First-principles data

compound & space group & method & V/N [Å³/atom] & experimental value \\
\hline
GeSi11 & Pmm2 & r2SCAN & 20.3 & - \\
ilmenite-type GeMgO$_{3}$ & R-3 & LDA & 9.4 & volume 9.67 Å³/atom (diffraction) \\
NSn$_{3}$Tl & Pm-3m & PET-OMat-S (machine-learned potential) & 23.5 & - \\
O$_{2}$Zr & P4$_{2}$/nmc & PET-OMat-S (machine-learned potential) & 11.6 & volume 11.13 Å³/atom (diffraction) \\